With DFT (r2SCAN), we obtain for tetragonal Hf2ZrGeO8 (space group #121) a static dielectric constant of 23. With DFT (r2SCAN), we obtain for triclinic Mg4Al11Ge4BN20 (space group #1) a static dielectric constant of 9. Calculations on tetragonal MgGa2SiAs4 (space group #121) with HSEsol yield a static dielectric constant of 12. Calculations on MgMoO4 (space group C2/m) with DFT (r2SCAN) yield a static dielectric constant of 4. With r²SCAN+rVV10, we obtain for Bi2O2(TeO3) (space group Aem2) a static dielectric constant of 31. Experimentally, it has a static permittivity of 70 (single crystal, along b, 295 K, AC dielectric measurement). Calculations on Cu2Ti3Nb2O12 (space group P-1) with hybrid DFT (HSE06) yield a static dielectric constant of 16. Calculations on rhombohedral Tl2BiInS4 (space group #166) with DFT (r2SCAN) yield a static dielectric constant of 59. Calculations on CuAu-I GaAlAs2 with r²SCANh yield a static dielectric constant of 11. Calculations on SrThP2 (space group I41/amd) with r²SCAN+rVV10 yield a static dielectric constant of 34. Calculations on orthorhombic MgAl3GeN5 (space group #31) with DFT (r2SCAN) yield a static dielectric constant of 8. Calculations on monoclinic GeSi2O6 (space group #15) with DFT (r2SCAN) yield a static dielectric constant of 5. With r²SCAN+U, with HSE06's ε∞, we obtain for triclinic Na4CaFe3(PO4)4 (space group #2) a static dielectric constant of 12. Calculations on rhombohedral Ag7HgZrTa7O24 (space group #146) with r²SCANh yield a static dielectric constant of 84. With hybrid DFT (HSE06), we obtain for Ca2Mg2(CN2)N2 (space group Pnma) a static dielectric constant of 12. Calculations on Li5Ti4Nb5SiO25 (space group P1) with DFT (r2SCAN) yield a static dielectric constant of 32. With DFT (r2SCAN), we obtain for rhombohedral La4Ti3O12 (space group #148) a static dielectric constant of 59. With r²SCAN+D4, we obtain for orthorhombic HfO(SeO3) (space group #62) a static dielectric constant of 11. With r²SCANh, we obtain for orthorhombic Hf3O3N2 (space group #63) a static dielectric constant of 16. With r²SCAN+D4, we obtain for monoclinic Li13I17 (space group #5) a static dielectric constant of 18. With DFT (r2SCAN), we obtain for layered LiNbO2 a static dielectric constant of 15. Calculations on triclinic BaSb2F12 (space group #2) with r²SCAN+rVV10 yield a static dielectric constant of 6. With DFT (r2SCAN), we obtain for trigonal Cs3ScSi2O6F2 (space group #164) a static dielectric constant of 10. Calculations on kappa-Ga2O3 with DFT (r2SCAN) yield a static dielectric constant of 17. Experiment gives Ga2O3 (C2/m) a static permittivity of 10 (approximate). Calculations on orthorhombic BaPbTi2O6 (space group #38) with r²SCANh yield a static dielectric constant of 132.